1. Sc4As2O9 in P1: DD-r2SCANH with spin-orbit coupling calculated band gap 4.88 eV
2. NiSb2O4 in #135: HSE06 hybrid DFT calculated band gap 2.96 eV
3. lanthanum bismuth oxide LaBiO3 in #161: HSE06 hybrid DFT calculated band gap 4.39 eV
4. yttrium tin fluoride YSnF7 in #4: DD-RSH-CAM with spin-orbit coupling calculated band gap 12.14 eV
5. Ca5Sn2As6 in Pbam: HSE06 hybrid DFT calculated band gap 0.80 eV
6. radium copper scandium oxide Ra2CuScO4 in #123: HSE06 hybrid DFT calculated band gap 3.65 eV
7. tetragonal CsReO4 in #141: HSE06 hybrid DFT calculated band gap 5.89 eV
8. LaBiS3 in P21/m: r2SCAN+rVV10 calculated band gap 1.60 eV
9. Tl2Ag2GeTe4 in #42: HSE06 hybrid DFT calculated band gap 0.72 eV
10. Cd5Te4S in #160: r2SCAN+rVV10 calculated band gap 0.70 eV
11. CuPt-ordered Ga2AsP in #160: HSE06 hybrid DFT calculated band gap 1.86 eV; vs experimental value: Ga2AsP (alloy, F-43m): band gap 2.0 eV (300 K)
12. Zn4TeSe3 in #215: HSE06 hybrid DFT calculated band gap 2.13 eV
13. TiSnSb in Fddd: r2SCAN meta-GGA calculated band gap 0.00 eV
14. InGaO3 II: r2SCAN meta-GGA calculated band gap 2.22 eV; vs experimental value: InGaO3 (β-Ga2O3 type, C2/m): band gap 3.3 eV (approximate)
15. BaSrHfZrO6 in #216: DD-RSH-CAM with spin-orbit coupling calculated band gap 6.18 eV
16. silver tantalum sulfide AgTaS2 in #194: r2SCAN+rVV10 calculated band gap 0.00 eV
17. lithium strontium antimonide LiSrSb in #62: optB86b-vdW calculated band gap 0.70 eV
18. Cu2ZnSiTeSe3 in #1: r2SCANh calculated band gap 1.73 eV
19. Sr2Zn3O5 in Amm2: HSE06 hybrid DFT calculated band gap 3.49 eV
20. lithium tin fluoride LiSnF3 in #160: r2SCAN+rVV10 calculated band gap 4.09 eV
21. Ag2HgSnSe2S2 in #5: HSE06 hybrid DFT calculated band gap 0.73 eV
22. BaGa2GeS6 in #1: r2SCANh calculated band gap 3.85 eV; vs experimental value: BaGa2GeS6 (trigonal, R3): band gap 3.26 eV
23. Ag2GeTeS2 in #9: HSE06 hybrid DFT calculated band gap 1.15 eV
24. strontium gallium telluride SrGa2Te4 in #66: DD-r2SCANH with spin-orbit coupling calculated band gap 1.19 eV; vs experimental value: SrGa2Te4 (I4/mcm): band gap 0.93 eV (powder, 295 K, diffuse reflectance)